Computed values

With r2SCAN, we obtain for MgZn2S3 [Cmc21] a compression modulus of 71 GPa.
Calculations on Cu2CoB2O6 [P21/c] with r2SCANh yield a theoretical minimum vertical gap between the valence and conduction bands of 2.16 eV, a crystallographic density Dx of 4.65 g/cc and an E_compound − E_competing phases of 45 meV/atom.
With r2SCAN, we obtain for CuFePt2 [P4/mmm] a highest magnetic moment on any atom of 3.50 μ_B, a saturation magnetization of 0.00 T, a magnitude of the spin polarisation P at the Fermi energy of 0.00 % and a ferromagnetic stabilization energy relative to the lowest competing magnetic order of -142 meV per magnetic atom.
With r2SCAN+rVV10, we obtain for K2SnTe3 [P-1] a compression modulus of 14 GPa.
With r2SCAN, we obtain for ScHf5N6 [C2/m] an atomic volume of 12 Å3/atom.
With an estimate of Ce³⁺'s light (PBEsol ΔSCF and a learned potential's force constants), we obtain for tricalcium aluminate [P21] (remark: in a strongly distorted host) an estimated ΔE_Stokes(Ce³⁺) of 0.42 eV and an estimated bandwidth of each component of the Ce³⁺ emission doublet at 300 K of 270 meV.
With G0W0@r2SCAN, we obtain for GaO6Sm3 [Cmc21] (remark: 4f levels left out) a theoretical G₀W₀ gap of 5.86 eV.
With r2SCAN, we obtain for AlLu8O32Y7 [Cm] a compression modulus of 157 GPa.
Calculations on MgAgSb [F-43m] with r2SCAN yield a crystallographic density Dx of 6.10 g/cc, an E_compound − E_competing phases of 17 meV/atom and a DOS(EF) of 0.12 per eV per atom.
Calculations on Mn3Si4 [I4/mmm] with r2SCAN yield a compression modulus of 232 GPa.
Calculations on the (010) surface of C2H4O2SeS [Pc] with r2SCAN+rVV10 yield a surface energy γ of 0.2 J/m^2.
With r2SCAN, we obtain for a (013)-oriented AlRh6Ti5 surface [Immm] a surface energy γ of 2.2 J/m^2.
Calculations on Ag5Cu [P4/mmm] with r2SCAN yield a crystallographic density Dx of 10.22 g/cc, an E_compound − E_competing phases of 44 meV/atom, a cohesive energy of 3.00 eV/atom and a DOS(EF) of 0.26 per eV per atom.
With r2SCAN, we obtain for Al8Fe4Th [I4/mmm] a rigidity modulus of 86 GPa and a Young's modulus (Y) of 208 GPa.
Calculations on Bi4GeSTe6 [P-3m1] with r2SCAN+rVV10 yield a compression modulus of 32 GPa.
With r2SCAN, against HSE06's band edges, we obtain for Mn_Ta in M'-yttrium tantalate [P2/c] a donor transition level below the conduction band minimum of 4.63 eV, an acceptor ionization energy of 1.87 eV and a min(ET − EV, EC − ET) for the deepest defect level of 2.19 eV.
With r2SCAN with spin-orbit coupling, we obtain for SeTe [P3121] a valence-band-edge spin splitting calculated with r²SCAN of 202 meV, a r²SCAN spin-splitting energy ΔE at the CBM of 8 meV and a valence-band-edge valley splitting calculated with r²SCAN of 202 meV.
Calculations on BaZrO3 [I4/mcm] with r2SCAN+rVV10 yield an atomic volume of 15 Å3/atom. Measurements on BaZrO3 (Pm-3m) find a volume of 14.73 Å³/atom (diffraction).
Calculations on Fe3GeTe2 [P63/mmc] with r2SCAN+rVV10 yield a magnetic moment of 1.2 μ_B/atom. As measured, Fe3GeTe2 (P63/mmc) has a saturation moment per atom of 0.7391 μB (2 K, vibrating-sample magnetometry).
Calculations on quaternary Heusler CoMnRhSn with r2SCAN yield a compression modulus of 168 GPa.
With G0W0@r2SCAN (with r2SCAN's spin-orbit coupling added), we obtain for LN-type zinc metastannate a theoretical minimum direct gap minus fundamental gap from G0W0 with spin-orbit coupling of 0.00 eV.
With r2SCAN, we obtain for a (211)-oriented Si3Ta2V3 surface [I4cm] a surface energy γ of 2.8 J/m^2.
Calculations on Ti2Mo2C3 [C2/m] with r2SCAN yield a surface energy γ of the lowest-energy face in its most stable termination of 1.99 J/m^2 and a work function Φ for the most stable facet and termination of 4.00 eV.
With r2SCAN, we obtain for a (110)-oriented Cu2Ga2Se3Te surface [C2] a surface energy γ of 0.4 J/m^2.